Computed values

Within r²SCAN, a sheet of WMoS3Se (-0.8% uniaxial strain in its plane, at right angles to a shortest lattice vector) is found to have an in-plane lateral strain of 0.197 %.

Within revPBE, a sheet of Sb2SeTe2 (+1% biaxial strain in its plane) (remark: doubtful) is found to have an electron affinity χ of 4.30 eV.

In experiments on Ca (Fm-3m), the bulk modulus is 17.6 GPa. Within RPBE, fcc Ca is found to have a bulk modulus K of 23 GPa.

Within r²SCAN+rVV10, rhombohedral BaI₂ in R3̄m, #166 is found to have a computed Eg^dir of 4.251 eV.

monoclinic ordered Ga₁.₅Al₀.₅O₃ in Cm, #8 (at 4 GPa) was studied in SevenNet-0+D3(BJ) (machine-learned potential), where its V/N equals 10.2 Å³/atom.

As measured, unstrained ZrO2 (Pca21) has a volume of 11.28 Å³/atom (diffraction). ZrO2 in Pca21 (+0.5% biaxial strain in the (001) plane) was studied in rigid-ion Morse (force field), where its V/N equals 11.5 Å³/atom.

alpha-CsPbI3 in Pm-3m (at 1 GPa) was studied in PBE+D3(BJ) (remark: without LO-TO splitting), where its ω_max(Γ) equals 93 1/cm.

rhombohedral Ag₃Cu₃Al₂ in R3̄m, #166 was studied in EAM (force field), where its V/N equals 15.3 Å³/atom.

Within GGA-PBE, monoclinic IrCoGeSi in P2₁, #4 (under uniaxial strain of +1.5% in the [100] direction, other dimensions fixed) is found to have a strain energy of 1.396 meV atom⁻¹ and a uniaxial stress (tension positive) of 2.195 GPa.

Within GGA-PBE, orthorhombic BaPbTi₂O₆ in Pmm2, #25 is found to have a V/N of 13.9 Å³/atom.

tetragonal Ba₂HfPbO₆ in P4/mmm, #123 ((001) plane strained biaxially by +3%, remaining dimensions unchanged) was studied in GGA-PBE, where its average nearest-neighbour interatomic distance equals 2.327 Å, its min. Ba–1NN distance equals 3.047 Å and its distance from Ba to its farthest first-shell neighbor equals 3.111 Å.

In experiments on unstrained AlAs (F-43m), the volume is 22.67 Å³/atom (diffraction). Within GFN1-xTB (tight binding), cubic AlAs ((110) biaxial strain, ε = -0.8%) is found to have a V/N of 21.5 Å³/atom.